{"compound": "In2Ga2PSb3", "space_group": "#156", "system": "(11-20)-oriented surface, 4.3 Å thick film", "method": "GGA-PBEsol", "ionization potential [eV]": 5.20}
{"compound": "TiV2", "system": "(110) slab, ≈9-Å-thick layer", "method": "HSE", "computed band-gap energy [eV]": 0.00}
{"compound": "Sc3SiSe", "space_group": "#11", "system": "(100)-oriented surface, 14.9 Å thick film", "method": "r2SCAN+rVV10", "average DOS within approximately ±0.2 eV of the Fermi level [states/eV per atom]": 0.869}
{"compound": "Ag5Al3", "space_group": "#160", "system": "Cd-on-Ag substitution (site 4 of 5), 1 out of 20", "method": "MACE-MPA-0 (machine-learned potential)", "substitutional energy [eV]": 0.09}
{"compound": "IrZn8", "space_group": "#139", "system": "(100)-oriented surface, 12.2 Å thick film", "method": "r²SCAN", "work function Φ [eV]": 4.01}
{"compound": "Cs2MoBr6", "space_group": "#225", "system": "Te-on-Br substitution, 1 out of 24", "method": "r²SCAN", "remark": "doubtful: the cells may differ in a second way, such as a distortion that only some of them made, so their differences needn't come from the stated change", "average DOS within approximately ±0.4 eV of the Fermi level [states/eV per atom]": 0.287}
{"compound": "Nb3Te4", "space_group": "#176", "system": "Na-on-Nb substitution, 1 out of 18", "method": "r²SCAN", "average DOS within approximately ±0.4 eV of the Fermi level [states/eV per atom]": 0.377}
{"compound": "TbRu2P2", "space_group": "#139", "method": "GGA-PBEsol", "volume per atom [Å^3/atom]": 15.2}
{"compound": "BaRhO6I", "space_group": "#149", "system": "(11-20)-oriented surface, 5.2 Å thick film", "method": "DFT-LDA", "remark": "doubtful: it includes the strain energy of another functional's geometry", "surface formation energy [J/m²]": 0.62}
{"compound": "RhPt8Pd2", "space_group": "C2/m", "method": "r2SCAN+D3(BJ)-ATM", "enthalpy of formation [eV/atom]": -0.02}
{"compound": "EuAu2Ge2", "space_group": "#139", "system": "neutral Eu vacancy, 25-atom supercell, referenced to the pure elements", "method": "GGA-PBEsol", "formation enthalpy [eV]": 3.85}
{"compound": "rock-salt strontium selenide", "method": "GGA-PBEsol", "volume per atom [Å^3/atom]": 29.9, "measured": "volume 30.23 Å³/atom (diffraction)"}
{"compound": "TaNbNi", "space_group": "Fddd", "system": "(010) surface, 6.3 Å film", "method": "MVS", "computed band-gap energy [eV]": 0.00}
{"compound": "Ge3C", "space_group": "#44", "system": "(100)-oriented surface, 9.3 Å thick film", "method": "r²SCAN", "work function Φ [eV]": 4.82}
{"compound": "Mg3Sc12Zr", "space_group": "#123", "method": "N12", "average DOS within approximately ±0.4 eV of the Fermi level [states/eV per atom]": 1.690}
{"compound": "La3Rh2C2N3", "space_group": "#139", "system": "neutral La vacancy (13-fold site), 50-atom supercell, referenced to the pure elements", "method": "optPBE-vdW", "remark": "doubtful: it includes the strain energy of another functional's geometry", "formation enthalpy [eV]": 3.30}